Simulation summary

Ag2SeO4 (Fddd, No. 70) by DFT-r2SCAN → calculated density 5.770 g/cm³, mean NN distance 1.861 angstrom, lattice parameter along the a axis 5.823 angstrom, cell length b 11.05 angstrom, c lattice constant 12.83 angstrom, mean nearest-neighbour (NN) distance of selenium for a coordination number of 4 1.665 angstrom; vs experiment: a = 6.053, b = 10.39, c = 13 Å (diffraction, on the paper's own axes)
BiSb3Se6 (Cm, No. 8) by r2SCAN+D3(BJ) → ΔH_f -0.3 eV per atom
beta-GaSe (P63/mmc) by PBE+D3(BJ) → lattice parameter along the a axis 3.771 angstrom, c lattice constant 15.94 angstrom, calculated density 5.032 g/cm³, mean NN distance 2.460 angstrom, mean interlayer distance 7.970 angstrom; vs experiment: a = 3.759 Å (β (GaS type), β assignment uncertain), density = 5.03 g/cm³ (hexagonal)
NiFe(110) surface (P4mm, No. 99), 3.5 Å film by DFT-PBE → workfunction 4.5 eV
FeTi2S2Se2 (C2/m, No. 12) by MACE-MPA-0 (machine-learned potential) → ΔH_f -1.0 eV per atom
ordered W0.5Mo0.5S2 (Cm, No. 8), sheet, 2 layers by MS2 (remark: doubtful) → electron affinity 4.3 eV
In3Ga2P4As (R3m, No. 160) by PET-OMAD-S (machine-learned potential) → volume per atom 24 Å³ per atom
AuIn2Sb2(001) surface (P2/c, No. 13), 5.7 Å film by PBE+D3(BJ) (remark: doubtful: it includes the strain energy of another functional's geometry) → surface formation energy 0.6 J/m^2
Hf2Nb3WN6 (P3m1), neutral Nb vacancy (site 2 of 3), 48-atom cell by r2SCAN+D3(BJ) → average DOS within approximately ±0.4 eV of the Fermi level 0.343 states/eV per atom
CrB-type YGe (Cmcm), (010) surface, 10.8 Å film by DFT-PBEsol → workfunction 2.5 eV
Na5ReO6 (C2/m, No. 12), neutral vacant Na site (site 2 of 3), 36-atom cell by DFT-PBEsol → net spin magnetic moment per cell 1 μ_B, largest local spin magnetic moment μ_spin 0.262 μ_B
BaSi6N8O (Imm2) by HSE06@PBE → computed largest E_g near the Fermi energy 5.631 eV, computed electronic gap between occupied and empty levels 5.631 eV
LiBeAs (P4/nmm, No. 129), neutral vacant As site, 48-atom cell, from the pure elements by AM05 (remark: doubtful: it includes the strain energy of another functional's geometry) → E_form 3.7 eV
SnZnSeTe (R3m), Ga substituting for Sn, 1 in 7 by DFT-PBEsol → average DOS within approximately ±0.4 eV of the Fermi level 0.256 states/eV per atom
SnNb2S6 (C2/m, No. 12), sheet, 2 layers by PBE+D3(BJ) → workfunction 5.6 eV
rock-salt HfN(001) surface, 4.5 Å film by DFT-PBEsol → workfunction 2.9 eV; vs experiment: HfN (Fm-3m): work function = 3.7 eV